Calculated properties

At the PET-OMat-S (machine-learned potential) level, Cl substituting for N (next to 6 Ti) in Ti3CrN4 in P4/mmm (1 in 16) shows a ΔE_sub of 3.85 eV.
At the PET-MAD-S 1.6 (machine-learned potential) level, Ga4Al3Zn in Cm shows a Voigt–Reuss–Hill shear modulus of 36.48 GPa, a VRH-averaged elastic modulus E of 92.63 GPa, a maximum zone-centre phonon frequency ω_max of the modelled cell of 334.9 cm^-1, an enthalpy of mixing ΔH_mix from the Aem2 end members GaAl and GaZn of -14.81 meV/atom, a ν_VRH of 0.270 and a polycrystalline P-wave velocity of 4.980 km/s.
According to r2SCAN, an isolated sheet of 3R-MoSSe (1 layer) (remark: doubtful: it includes the strain energy of another functional's geometry) has an E_form of -0.86 eV/atom.
At the PBE level, a neutral Ta vacancy in Ta3Sn in Pm-3n (32-atom cell, Sn-rich) (remark: doubtful: it includes the strain energy of another functional's geometry) shows an E_f of 1.72 eV.
According to PBE, the O_{C} defect (site 2 of 2) in zeta-Nb4C3 (1 in 12) (remark: doubtful: the average over energy may be far from the value at the Fermi level itself, and can even change the other way) has an electronic density of states near the Fermi level (within about 0.4 eV) of 0.355 states/eV per atom.
According to r2SCAN+D3(BJ)-ATM, In4TeSeS2 in P3m1 has an E_form of -0.62 eV/atom.
According to PBE0@PBE, the (100) surface of Ga5As4Sb in Imm2 (8.2 Å film) has a computed bandgap energy of 2.15 eV.
According to PBE, the (001) surface of LiMgN in Pnma (12.5 Å film) has a CBM depth below vacuum of 2.37 eV.
According to PBE, a (001) film of IrCo (about 9 Å thick ({311} on the underlying cubic axes)) has an electronic density of states near the Fermi level (within about 0.2 eV) of 1.671 states/eV per atom, a DOS spin polarization near E_F of -12.54 % and a largest single-site spin moment (m_max) of 1.503 μB.
According to LDA, the (110) facet of TiTaRu2 in P4/mmm (8.7 Å film) has a WF of 4.85 eV.
At the rev-vdW-DF2 level, the neutral Sb_{Sc} defect in ScGe2SbTe5 in P3m1 (36-atom cell, from the pure elements) shows an E_f of 2.73 eV.
At the r2SCAN level, a neutral Sn vacancy in YAuSn in P63mc (36-atom cell) shows an average outward displacement of the defect's nearest neighbors of -0.148 angstrom and a max. displacement of host atoms of 0.417 angstrom.
According to r2SCAN, the (100) surface of Th2CoN3 in Immm (7.0 Å film) (remark: doubtful: it includes the strain energy of another functional's geometry) has a γ_surf of 2.02 J m⁻².
At the PBEsol level, the (11-20) surface of MgZn3S2Se2 in P3m1 (3.9 Å film) shows a ⟨d_NN⟩ of 2.310 angstrom, a film thickness (nucleus to nucleus) of 2.722 angstrom and a shortest interatomic distance of 2.241 angstrom.
At the RPBE level, Mo3Co2Si3 in Cmcm shows an electronic density of states near the Fermi level (within about 0.4 eV) of 0.802 states/eV per atom.
According to vdW-DF-cx, the (001) surface of FeCo4 in Immm (12.6 Å film) has an electronic density of states near the Fermi level (within about 0.2 eV) of 1.083 states/eV per atom, a DOS spin polarization near E_F of -70.69 % and a largest single-site spin moment (m_max) of 2.631 μB.
According to PBE, the Bi_{Cd} defect in Cd2Ta2O7 in Fd-3m (1 in 8) (remark: doubtful: it includes the strain energy of another functional's geometry) has a ΔE_sub of 0.72 eV.
According to PBE, the neutral C_{i} defect in Ti5Ge3 in P63/mcm (32-atom cell, Ti-rich) (remark: doubtful: it includes the strain energy of another functional's geometry) has an E_f of -2.10 eV.
According to PET-OMat-S (machine-learned potential), Ni2Pt6GeSi3 in Pm has an E_form of -0.52 eV/atom.
At the PBEsol level, the F_{O} defect in tetragonal rutile SnO2 (under +2% of biaxial strain in the (001) plane, 1 in 16) shows an a of 4.857 angstrom, a length of lattice vector c of 3.233 angstrom, a mean dopant–neighbour distance over the 3 closest atoms of 2.237 angstrom and an atomic volume change ΔΩ/Ω_0 of 1.712 %.
According to PBEsol, the neutral V_{O} defect (site 5 of 6) in Mg5ZnO6 in Cm (36-atom cell) has an average outward displacement of the defect's nearest neighbors of 0.024 angstrom and a max. displacement of host atoms of 0.066 angstrom.
According to r2SCAN+rVV10, the neutral Mo_{Ta} defect in TaMoS3Se in P3m1 (24-atom cell, from the pure elements) (remark: doubtful: it includes the strain energy of another functional's geometry) has an E_f of 0.56 eV.
At the PBE level, the (010) facet of HfSiO4 in Cmmm (13.1 Å film) shows a computed minimum direct band gap of 1.562 eV.
At the PBE level, the (110) facet of RuCuAl2 in P4/mmm (6.4 Å film) (remark: doubtful: it includes the strain energy of another functional's geometry) shows a γ_surf of 1.58 J m⁻².
According to HSE06@PBE, the (110) facet of cubic BAs in F-43m (10.1 Å film) has a computed minimum direct band gap of 2.441 eV. In experiments on bulk BAs (zinc blende, F-43m), the smallest direct gap is 4.12 eV (300 K, spectroscopic ellipsometry).
According to PBEsol, the (11-20) facet of ordered Cd0.5Mg0.5Te in P3m1 (6.9 Å film) has a ⟨d_NN⟩ of 2.748 angstrom, a film thickness (nucleus to nucleus) of 4.968 angstrom and a shortest interatomic distance of 2.720 angstrom.
At the PBE level, NaKHCl in I-4m2 shows a volume of 24.7 Å³/atom.
According to PBEsol, orthorhombic CsPbBr3 in Pnma has an E_form of -1.44 eV/atom.
According to r2SCAN, the neutral V_{Sc} defect (site 1 of 2) in Sc2InGaO6 in R3 (40-atom cell) has an average outward displacement of the defect's nearest neighbors of 0.181 angstrom and a max. displacement of host atoms of 0.260 angstrom.
According to PBE, Be2Cd2Se3Te in Pmm2 has an a of 4.008 angstrom, a unit-cell parameter b of 8.114 angstrom, a length of lattice vector c of 6.001 angstrom, a D_calc of 5.167 g/cm^3, a ⟨d_NN⟩ of 2.410 angstrom and an avg. distance from Cd to its 4 NNs of 2.696 angstrom.
At the PBE level, the (010) facet of In3Sn in Cm (11.0 Å film) (remark: doubtful: it includes the strain energy of another functional's geometry) shows a γ_surf of 0.24 J m⁻².
At the PBE level, TaMoN2 in P-3m1 shows an electronic density of states near the Fermi level (within about 0.2 eV) of 0.407 states/eV per atom, a Voigt–Reuss–Hill shear modulus of 213.2 GPa, a VRH-averaged elastic modulus E of 527.9 GPa, an elastic modulus C11 of 543.3 GPa, an elastic modulus C12 of 223.3 GPa and an elastic modulus C13 of 185.5 GPa.